DFT results

In the lab, bulk Ge1 S2 (amorphous) shows an optical gap of 3.07 eV. Calculations on an atomically thin sheet of Ge1 S2 (P42/nmc) (1-layer-thick film) with PBE+D3(BJ) yield a theoretical band-gap energy of 1.44 eV.
Calculations on a (11-20) slab of intermetallic RhCo (P-6m2) (7.9 Å thick film) with r2SCAN meta-GGA yield a theoretical band-gap energy of 0.00 eV.
Experimentally, Bi2Te3 (rhombohedral tetradymite, R-3m) has a band gap of 0.14 eV (film, 10 layers, 300 K, ARPES). Calculations on a sheet of Bi2Te3 (R-3m) (1 layer) with HSE06 hybrid DFT yield a theoretical band-gap energy of 1.49 eV.
With PBE0@PBE, we obtain for C4 Hf1 Si2 Zr1 (Cm) a theoretical band-gap energy of 1.84 eV.
Experiment gives BAs (zincblende, F-43m) a band gap of 1.82 eV. With rev-vdW-DF2, we obtain for BAs (P-6m2) a theoretical band-gap energy of 0.59 eV.
Experimentally, bulk GeO2 (rutile, P42/mnm) has a band gap of 4.6 eV (single crystal, spectroscopic ellipsometry). Calculations on a (001) slab of α-cristobalite GeO2 (7.3 Å thick film) with HSE03 yield a theoretical band-gap energy of 3.50 eV.
With HSE06@PBE, we obtain for AlTaO4 (aluminum tantalum oxide) (P2/c) a theoretical band-gap energy of 5.51 eV.
With HSE06 hybrid DFT, we obtain for a (100) slab of laurionite-type HPbOBr (10.9 Å thick film) a theoretical band-gap energy of 3.82 eV.